{"compound": "AlVO3", "space_group": "R3c, #161", "method": "DFT-PBE", "remark": "doubtful: it includes the strain energy of another functional's geometry", "E_form [eV per atom]": -2.53}
{"compound": "BiSb3Se3Te3", "system": "two-dimensional crystal, +1% uniaxial strain in its plane, at right angles to a shortest lattice vector", "method": "DFT-r2SCAN", "remark": "doubtful", "EA [eV]": 4.64}
{"compound": "ordered Si0.5Ge0.2Sn0.3", "space_group": "R3m, #160", "system": "-4.5% biaxial strain in the (0001) plane", "method": "DFT-PBEsol", "electronic density of states near the Fermi level (within about 0.2 eV) [states/eV per atom]": 0.302, "average of the two in-plane principal stresses (tension taken as positive) [GPa]": -4.204}
{"compound": "rock-salt ZrN", "space_group": "Fm-3m", "method": "DFT-r2SCAN", "remark": "without LO-TO splitting", "ω_max(Γ) [1/cm]": 488}
{"compound": "Ge5Si9", "space_group": "R3m", "system": "+0.5% biaxial strain in the (10-10) plane", "method": "DFT-PBEsol", "cell length c [Å]": 67.09, "ρ [g/cm³]": 3.466, "mean NN distance [Å]": 2.378, "shortest center-to-vertex distance in the Ge coordination polyhedron [Å]": 2.392, "longest Ge–neighbour distance in the first coordination sphere [Å]": 2.458, "ε_⊥ (normal to the (10-10) plane) [%]": -0.249}
{"compound": "GeInSbSe4", "space_group": "I-4m2, #119", "system": "on the lattice of GeBiSbSe4", "method": "DFT-PBEsol", "remark": "doubtful", "electronic density of states near the Fermi level (within about 0.2 eV) [states/eV per atom]": 0.254}
{"compound": "ordered Cu2Sb0.25As0.75", "space_group": "Amm2, #38", "method": "PBE+D3(BJ)+SOC", "electronic density of states near the Fermi level (within about 0.4 eV) [states/eV per atom]": 0.332}
{"compound": "Pb4SiC3", "space_group": "P3m1", "system": "at 4 GPa", "method": "rev-vdW-DF2", "mean atomic volume [Å3/atom]": 19.7}
{"compound": "Ti6AlSiC4", "space_group": "P-6m2, #187", "system": "+3% biaxial strain in the (0001) plane", "method": "DFT-PBEsol", "mean atomic volume [Å3/atom]": 12.6}
{"compound": "PbCdI4", "space_group": "P3m1, #156", "system": "+2.4% biaxial strain in the (0001) plane", "method": "revPBE+D3(BJ)", "mean atomic volume [Å3/atom]": 38.7}
{"compound": "HfMoO5", "space_group": "Pm", "method": "DFT-PBE", "mean atomic volume [Å3/atom]": 13.9}
{"compound": "ordered Hf0.25Zr0.25Ti0.5O2", "space_group": "Cm, #8", "method": "DFT-PBEsol", "low-frequency dielectric constant": 20.5}
{"compound": "ordered In0.75Ga0.25Se0.75S0.25", "space_group": "P3m1, #156", "system": "at 2 GPa", "method": "PBEsol+D3", "hole eff. mass (directional harmonic avg.) [mₑ]": 0.131}
{"compound": "ordered Mg0.5Cd0.25Zn0.25Se", "space_group": "P4/mmm, #123", "method": "DFT-r2SCAN", "mean atomic volume [Å3/atom]": 20.9}
{"compound": "cubic germanium(II) selenide", "system": "at 1 GPa", "measured": "GeSe (Pnma) at ambient pressure: volume 22.91 Å³/atom (diffraction)", "method": "DFT (LDA)", "mean atomic volume [Å3/atom]": 20.7}
{"compound": "HfTi2V2N5", "space_group": "Immm", "method": "DFT-PBEsol", "unit cell dimension a [Å]": 2.985, "b-axis length [Å]": 4.233, "cell length c [Å]": 14.97, "ρ [g/cm³]": 7.834, "mean NN distance [Å]": 2.074, "shortest center-to-vertex distance in the N coordination polyhedron [Å]": 2.047}
{"compound": "Cs3GaCl6", "space_group": "Fm-3m, #225", "method": "PBE+D3(BJ)", "mean atomic volume [Å3/atom]": 35.2}
{"compound": "ordered K0.5Li0.5TaO3", "space_group": "Amm2, #38", "method": "SevenNet-0 (machine-learned potential)", "remark": "without LO-TO splitting", "ω_max(Γ) [1/cm]": 841}
{"compound": "ordered Al0.5InGa0.5S3", "space_group": "R3, #146", "method": "MACE-MPA-0 (machine-learned potential)", "Hill-averaged shear modulus G_H [GPa]": 16.91, "polycrystalline Young's modulus (Hill) [GPa]": 47.01, "elastic modulus C11 [GPa]": 118.7, "elastic modulus C12 [GPa]": 71.29, "elastic modulus C13 [GPa]": 39.34, "elastic modulus C33 [GPa]": 111.5}
{"compound": "Ca2CuSbO4", "space_group": "P4/mmm, #123", "system": "at 15 GPa", "method": "DFT-PBE", "electronic density of states near the Fermi level (within about 0.2 eV) [states/eV per atom]": 0.183}
{"compound": "CaMgZn4As4", "space_group": "P2/m, #10", "method": "DFT-PBEsol", "shortest center-to-vertex distance in the As coordination polyhedron [Å]": 2.478, "longest As–neighbour distance in the first coordination sphere [Å]": 2.953}
{"compound": "V4CN3", "space_group": "P3m1, #156", "system": "-2.25% uniaxial strain along [11-20]", "method": "DFT-PBE", "mean atomic volume [Å3/atom]": 10.9}
{"compound": "PbHfO3", "space_group": "Amm2", "system": "on the lattice of PbTiO3", "measured": "unstrained PbHfO3 (perovskite, Pbam): band gap 3.4 eV (optical measurement)", "method": "DFT-HSE06", "theoretical band-gap energy [eV]": 3.64}
{"compound": "ordered Mg0.25Zn0.75Se", "space_group": "Pmm2, #25", "method": "PBE+D3(BJ)", "hole eff. mass (directional harmonic avg.) [mₑ]": 0.297, "Hill-averaged shear modulus G_H [GPa]": 21.44, "polycrystalline Young's modulus (Hill) [GPa]": 56.90, "ν_H": 0.327, "speed of sound (longitudinal, polycrystalline) [km/s]": 4.253}
{"compound": "Ni (nickel)", "measured": "C44 118.5 GPa (single crystal, magnetically saturated), ordered moment 0.6 μB (fcc, for Ni, 0 K, neutron diffraction), transverse speed of sound 3 km/s (polycrystal, 295 K), Debye temperature 390 K (bulk value)", "method": "DFT-PBEsol", "elastic modulus C44 [GPa]": 152.8, "maximum site-projected spin moment [μ_B]": 0.679, "v_t (polycrystal) [km/s]": 3.441, "Debye temperature (elastic) [K]": 523.8}
{"compound": "NbRuRhCo", "space_group": "Pmmm, #47", "system": "+4.5% biaxial strain in the (001) plane", "method": "PET-OMat-S (machine-learned potential)", "strain-induced change in total energy [meV per atom]": 57.49, "average of the two in-plane principal stresses (tension taken as positive) [GPa]": 13.62}
{"compound": "ordered Mg0.5Zn0.5Se", "space_group": "Pmc2_1, #26", "method": "DFT (LDA)", "remark": "without LO-TO splitting", "ω_max(Γ) [1/cm]": 305}
{"compound": "HfTaNi6", "space_group": "P-6m2, #187", "system": "-1% biaxial strain in the (11-20) plane", "method": "MACE-MPA-0 (machine-learned potential)", "mean atomic volume [Å3/atom]": 12.5}
{"compound": "ordered Hf0.5Zr0.5MoN2", "space_group": "Pmm2, #25", "system": "+2% biaxial strain in the (001) plane, other dimensions held", "method": "SevenNet-0 (machine-learned potential)", "strain-induced change in total energy [meV per atom]": 17.30, "average of the two in-plane principal stresses (tension taken as positive) [GPa]": 11.84}
{"compound": "ScBN2", "space_group": "P4/mmm", "method": "DFT-PBEsol", "ρ [g/cm³]": 3.816, "mean NN distance [Å]": 2.088, "unit cell dimension a [Å]": 2.953, "cell length c [Å]": 4.182, "mean distance between the boron site and the 6 closest atoms [Å]": 2.089}
{"compound": "NaBiTi2O6 (BNT)", "space_group": "P4mm, #99", "method": "DFT-PBE", "remark": "doubtful", "CBM effective mass [mₑ]": 1.04}
{"compound": "ordered Cs0.6K0.4Cl", "space_group": "P4/mmm, #123", "method": "DFT-PBE", "mean atomic volume [Å3/atom]": 33.6}